DFT results

AM05 run on HfMn6Sn6 (P6/mmm) finished: density of states within about 0.4 eV of the Fermi energy = 0.562 states/eV per atom, spin polarization near the Fermi level = 0.51 %, maximum local spin moment = 2.198 Bohr magnetons [measured: ordered moment = 2.18 μB (powder, for Mn, 2 K, neutron diffraction)]
r2SCAN+rVV10 run on FeMn3Ni12 (Cmmm, #65), H_i×, 32 atoms/cell finished: density of states within about 0.4 eV of the Fermi energy = 0.494 states/eV per atom, spin polarization near the Fermi level = -34.46 %, total spin magnetic moment of the cell = 44.18 Bohr magnetons, maximum local spin moment = 3.628 Bohr magnetons
EV93 run on CdZn4Se4Te (Imm2), (010) surface, 8.2 Å film finished: VBM depth below vacuum = 4.72 eV
r2SCAN+SOC run on La3Y2 (R-3m, #166), (0001) slab, slab thickness = 14.6 Å finished: density of states within about 0.2 eV of the Fermi energy = 1.236 states/eV per atom
r2SCAN run on Al3Cu2Ti5 (P-1, #2), Cu_Ti× (next to 8 Al and 4 Ti), 30 atoms/cell finished: mean outward relaxation of the nearest neighbours around the defect = -0.031 Å, maximum change in position of a host atom = 0.113 Å
r2SCAN+rVV10 run on ordered Sn0.1875Si0.3125Ge0.5 (I-4, #82), Ga_Si (site 2 of 3), 1 in every 10 substituted finished: ΔE_sub = 0.05 eV
MACE-MPA-0 (machine-learned potential) run on Fe4Sn6Y (I-42m, #121) finished: bulk elastic modulus = 83 GPa
PBEsol run on Rb2S4Sn2Sr (C2/m, #12) finished: average volume per atom = 29.5 Å³ per atom
PBEsol run on Au3Pt2 (R-3m, #166) finished: average volume per atom = 16.1 Å³ per atom
r2SCAN run on NbO8Sc2Ta (Immm, #71), N_O (next to 2 Sc and 1 Ta), dopant: N, 12.5% (remark: doubtful: a reported test of magnetic order or of stability may not show what is said of it) finished: avg. dopant–NN distance (3 neighbors) = 2.110 Å
PBEsol run on La4InGa3 (R-3m) finished: density of states within about 0.2 eV of the Fermi energy = 0.620 states/eV per atom, VRH shear modulus G = 26.20 GPa, E_Hill = 68.22 GPa, stiffness matrix element C11 = 101.2 GPa, stiffness matrix element C12 = 42.93 GPa, stiffness matrix element C13 = 27.90 GPa
r2SCAN run on TaMo7 (R-3m) finished: density of states within about 0.4 eV of the Fermi energy = 0.491 states/eV per atom